{"formula": "In3AsTe3", "sg": "#25", "xc": "HSE", "calculated least direct gap [eV]": 0.47}
{"formula": "ScTlTe2", "sg": "#166", "xc": "HSE", "calculated least direct gap [eV]": 1.22, "calculated band gap with spin-orbit coupling [eV]": 0.50, "density [g/cm³]": 6.58, "energy above competing phases [meV/atom]": -56}
{"formula": "Ga9Cd5Ag3Te20", "sg": "#146", "xc": "HSE", "calculated least direct gap [eV]": 1.41}
{"formula": "K2SnSi3O9·H2O", "sg": "P21/c", "xc": "HSE", "calculated least direct gap [eV]": 6.02}
{"formula": "hexagonal Li2O2", "sg": "P63/mmc", "xc": "PBE0", "calculated least direct gap [eV]": 5.46, "density [g/cm³]": 2.38, "energy above competing phases [meV/atom]": -5, "experiment": "optical gap 3.0 eV (powder, 295 K, UV/Vis diffuse reflectance), density 2.31 g/cm³ (hexagonal, 298 K)"}
{"formula": "Sn3I4Cl2", "sg": "#62", "xc": "HSE", "calculated least direct gap [eV]": 3.04, "calculated band gap with spin-orbit coupling [eV]": 2.81}
{"formula": "Si2OS3", "sg": "#13", "xc": "HSE", "calculated least direct gap [eV]": 4.78}
{"formula": "Nb3La3Ca2O14", "sg": "#1", "xc": "HSE", "calculated least direct gap [eV]": 4.82}
{"formula": "Tl2MgSe2", "sg": "R-3m", "xc": "HSE", "calculated least direct gap [eV]": 1.51, "calculated band gap with spin-orbit coupling [eV]": 0.52}
{"formula": "Nb3ScO6", "sg": "#193", "xc": "r²SCANh", "calculated least direct gap [eV]": 1.65, "calculated band gap with spin-orbit coupling [eV]": 1.61, "density [g/cm³]": 5.92, "energy above competing phases [meV/atom]": -47}
{"formula": "realgar (As4S4)", "sg": "P21/c", "xc": "HSE", "calculated least direct gap [eV]": 2.55}
{"formula": "ZnGa4Se5", "sg": "P-3m1", "xc": "HSE06+D3", "calculated least direct gap [eV]": 1.57, "calculated band gap with spin-orbit coupling [eV]": 1.55, "density [g/cm³]": 5.22, "energy above competing phases [meV/atom]": 45}
{"formula": "WFe3O6", "sg": "#1", "xc": "r²SCAN+U", "calculated least direct gap [eV]": 1.65}
{"formula": "Cs2GeCl2F2", "sg": "Fmm2", "xc": "r²SCAN+rVV10", "calculated least direct gap [eV]": 4.12}
{"formula": "Ag2LiSbS4", "sg": "#121", "xc": "HSE", "calculated least direct gap [eV]": 1.60}
{"formula": "MoNb2O8", "sg": "#35", "case": "spin polarization neglected", "xc": "r²SCAN+rVV10", "calculated least direct gap [eV]": 2.14}